DFT results

r2SCAN run on triclinic MoRe2Se4 in P1 finished: lattice parameter a = 6.727 Å, b = 6.731 Å, unit cell dimension c = 6.732 Å, ρ = 8.598 g cm⁻³, mean NN distance = 2.528 Å, shortest Mo nearest-neighbour distance = 2.539 Å
PBEsol run on trigonal ordered Cd0.5Zn0.5S in P3m1, (0001) plane strained biaxially by +1% finished: lattice parameter a = 3.977 Å, unit cell dimension c = 12.96 Å, ρ = 4.524 g cm⁻³, mean NN distance = 2.395 Å, shortest S nearest-neighbour distance = 2.318 Å, distance from sulfur to the furthest atom in its first coordination sphere = 2.518 Å
PBE run on orthorhombic TiNbGe4 in F222 finished: lattice parameter a = 5.053 Å, b = 8.700 Å, unit cell dimension c = 8.886 Å, ρ = 7.333 g cm⁻³, mean NN distance = 2.650 Å, shortest Nb nearest-neighbour distance = 2.669 Å
PBEsol run on tetragonal InTaO4 (indium orthotantalate) in P-4m2 finished: lattice parameter a = 3.510 Å, unit cell dimension c = 5.432 Å, ρ = 8.928 g cm⁻³, mean NN distance = 2.026 Å
PBE run on cubic Sc3GaC in Pm-3m finished: lattice parameter a = 4.483 Å, ρ = 3.992 g cm⁻³, mean NN distance = 2.427 Å [experiment: a = 4.47 Å (powder)]
PBEsol run on hexagonal ordered Zr0.5Ti0.5As in P-6m2, P-6m2 ordering, 27% unlike pairs finished: lattice parameter a = 3.699 Å, unit cell dimension c = 12.39 Å, ρ = 6.538 g cm⁻³, mean NN distance = 2.593 Å
PBE run on monoclinic PtNiGe2 in P21/m, (001) plane strained biaxially by -1% finished: lattice parameter a = 5.465 Å, b = 3.606 Å, unit cell dimension c = 6.179 Å, ρ = 10.88 g cm⁻³, mean NN distance = 2.416 Å, shortest Ge nearest-neighbour distance = 2.353 Å
r2SCAN run on cubic calcium titanium oxide, at 8 GPa finished: lattice parameter a = 3.810 Å, ρ = 4.082 g cm⁻³, mean NN distance = 2.063 Å, shortest Ti nearest-neighbour distance = 1.905 Å, distance from titanium to the furthest atom in its first coordination sphere = 1.905 Å, volumetric strain = -3.733 % [experiment: CaTiO3 (E2_1 (perovskite type), Pm-3m) at ambient pressure: a = 3.81 Å (listed as cubic, diffraction); CaTiO3 (Pnma) at ambient pressure: density = 4.02 g/cm³ (298 K)]
PBE run on monoclinic ordered Co2Hf0.5Zr0.5Si2 in C2/m, +0.75% uniaxial deformation along [001] finished: lattice parameter a = 10.36 Å, b = 3.732 Å, unit cell dimension c = 7.537 Å, ρ = 7.562 g cm⁻³, mean NN distance = 2.375 Å, shortest Si nearest-neighbour distance = 2.241 Å
PBE run on tetragonal ordered Hf0.25Zr0.25Ti0.5O2 in I-4, (001) plane strained biaxially by +1.2% finished: lattice parameter a = 5.047 Å, unit cell dimension c = 10.44 Å, ρ = 6.166 g cm⁻³, mean NN distance = 1.919 Å, shortest O nearest-neighbour distance = 1.867 Å, distance from oxygen to the furthest atom in its first coordination sphere = 1.869 Å
PBEsol run on rhombohedral MnCo3 in R-3m, (0001) plane strained biaxially by -1.5% finished: lattice parameter a = 7.793 Å, unit cell dimension c = 2.460 Å, ρ = 8.921 g cm⁻³, mean NN distance = 2.395 Å, shortest Co nearest-neighbour distance = 2.395 Å, distance from cobalt to the furthest atom in its first coordination sphere = 2.460 Å
PBE run on trigonal ordered Sn0.25Si1.25Ge0.5C in P3m1, +1.2% uniaxial deformation along [1-100] finished: lattice parameter a = 3.438 Å, unit cell dimension c = 17.37 Å, ρ = 4.256 g cm⁻³, mean NN distance = 1.992 Å, shortest Sn nearest-neighbour distance = 2.139 Å, distance from tin to the furthest atom in its first coordination sphere = 2.142 Å